Compound & Symmetry & System & measured & Functional & Remark & Result \\
\hline
BaLa2GeSe2 & Cmcm & - & - & r²SCAN+rVV10 & - & calculated energy band gap 0.0 eV \\
YGaSn$_2$ & Pmma & no spin & - & DFT-r2SCAN & - & heat of formation -0.3 eV/atom \\
WSi$_3$ & Cmcm & - & - & DFT-r2SCAN & - & heat of formation 0.1 eV/atom \\
Sc$_2$NSe (11-20) surface & R-3m & - & - & DFT-r2SCAN & on (11−20), with the saddle 0.82 eV below the gas & r2SCAN E$_{act}$ for surface dissociation of NH$_3$ (gas-phase initial state) 0.00 eV \\
GaTi$_4$Se$_4$S$_4$ & F-43m & - & - & DFT-HSE06 & - & calculated direct gap E$_g$^dir 1.21 eV \\
KB4C2N3 & Amm2 & (100) surface & - & DFT-r2SCAN & - & surface formation energy 0.3 J m-2 \\
Sc$_{10}$Mg$_5$B$_{12}$F$_3$ & P31m & - & - & DFT-r2SCAN & - & bulk modulus B$_0$ 77 GPa \\
Mn$_6$Sc$_2$O$_9$ & P-31m & - & - & DFT-HSE06 & - & heat of formation -2.4 eV/atom \\
V$_3$W$_{13}$SnSb & I4mm & - & - & DFT-r2SCAN & - & heat of formation 0.0 eV/atom \\
BeGa19Nb4PO40 & P1 & - & - & DFT-HSE06 & - & calculated energy band gap 1.8 eV \\
Sc$_2$TeO$_6$ (scandium tellurate) & P321 & - & - & r²SCAN+rVV10 & - & volumetric mass density 4.92 g/cc; formation energy ΔE$_{cp}$ relative to the most competing phases -72 meV per atom; cohesive energy (E$_{coh}$) 5.88 eV/atom \\
MgZnAs$_4$ & F222 & - & - & DFT-r2SCAN & - & modulus of elasticity in shear 25 GPa; elastic modulus 64 GPa \\
Ti$_9$Pt$_7$N$_2$ & Pm-3m & - & - & DFT-PBEsol & the magnetic order is undecided & largest site-resolved magnetic moment 0.10 Bohr magnetons; saturation magnetic polarisation J$_s$ 0.05 T; absolute spin polarisation at the Fermi level 18 %; energetic preference for ferromagnetism over the lowest-lying alternative ordering 0.0 meV per magnetic atom \\
LaAlI$_6$ (-1 1 1) surface & P-1 & - & - & DFT-r2SCAN & - & surface formation energy 0.1 J m-2 \\
KYHgTe$_3$ & Cmcm & - & - & r²SCAN+rVV10 & - & modulus of elasticity in shear 12 GPa; elastic modulus 32 GPa \\
RhSbS & Pca2$_1$ & - & - & r²SCAN+rVV10 & - & modulus of elasticity in shear 83 GPa; elastic modulus 208 GPa \\
Ra$_3$Mo$_2$O$_9$ & Cm & - & - & r²SCAN+U & - & heat of formation -2.6 eV/atom \\
NaTa(BO$_3$)$_2$ & R-3 & - & - & DFT-r2SCAN & - & modulus of elasticity in shear 44 GPa; elastic modulus 108 GPa \\
KMg$_2$(BF$_4$)F$_4$ & C2/m & - & - & DFT-r2SCAN & - & V/N 15 Å^3/atom \\
Na$_2$ScInS$_4$ & P2/m & - & - & DFT-r2SCAN & - & volumetric mass density 3.36 g/cc; formation energy ΔE$_{cp}$ relative to the most competing phases 18 meV per atom; cohesive energy (E$_{coh}$) 4.09 eV/atom \\
TiPd$_8$ (3 0 1) surface & I4/mmm & - & - & DFT-r2SCAN & - & E$_{vac}$ − E$_F$ 5.0 eV \\
BaCa2B12O21 & Pm & - & - & DFT-r2SCAN & - & magnetization M 0.0 μB/atom \\
NaGdI4 & P2/m & - & - & DFT-r2SCAN & - & heat of formation -1.5 eV/atom \\
SeO2 & P42/mbc & - & volume = 14.65 Å³/atom (173 K, diffraction) & DFT-r2SCAN & - & V/N 15 Å^3/atom \\